Simulation summary

crystal	space group	case	functional	remark	result	observed
tetrachloroplumbane	#15	4.5 GPa	DD-r²SCANH	-	calculated E_g (direct) 3.203 eV	-
Ca3F2Ge	#63	-	HSE06 hybrid DFT	-	lowest optical phonon frequency at Γ (imaginary shown as negative) 62.88 1/cm	-
CaMgNi4	#216	-	HSE06 hybrid DFT	without LO-TO splitting	top zone-centre optical mode 283 1/cm	-
Ti2ZnAl3	P63/mmc	-	r²SCAN+D3(BJ)-ATM+SOC	-	enthalpy of formation -0.40 eV atom⁻¹	-
AlGaIn2N2P2	#38	-	r2SCAN meta-GGA	-	cell volume per atom 17.5 A^3/atom	-
full-Heusler InNi2Ti	-	-	r2SCAN meta-GGA	-	lattice constant a 6.072 angstrom; theoretical density 8.311 g/cm³; average nearest-neighbor distance 2.629 angstrom	a = 6.098 Å (X-ray diffraction)
HgSeTeZn	#156	(001) biaxial strain, ε = -1.5%	DFT (PBEsol)	without LO-TO splitting	top zone-centre optical mode 215 1/cm	-
Cs2S4Sn2Sr	#12	-	PET-MAD-S 1.6 (machine-learned potential)	-	enthalpy of formation -1.30 eV atom⁻¹	-
Sb2Se2Te	R3m	-	r²SCAN+D3(BJ)	-	lattice constant a 4.113 angstrom; length of lattice vector c 29.53 angstrom; theoretical density 6.092 g/cm³; average nearest-neighbor distance 2.903 angstrom; shortest Te–X distance (X in the first shell) 2.957 angstrom; maximum first-shell bond length around tellurium 2.957 angstrom	a = 4.112, c = 29.495 Å (diffraction)
silver aluminium diselenide	#156	(0001) biaxial strain, ε = -0.5%	HSE06 hybrid DFT	-	calculated band gap 1.85 eV	unstrained AgAlSe2 (chalcopyrite, I-42d): band gap = 2.55 eV
Mo3Nb2	#166	-	PET-OMat-S (machine-learned potential)	-	enthalpy of formation -0.09 eV atom⁻¹	-
AlLi2	#63	-	r2SCAN meta-GGA	-	enthalpy of formation -0.17 eV atom⁻¹	-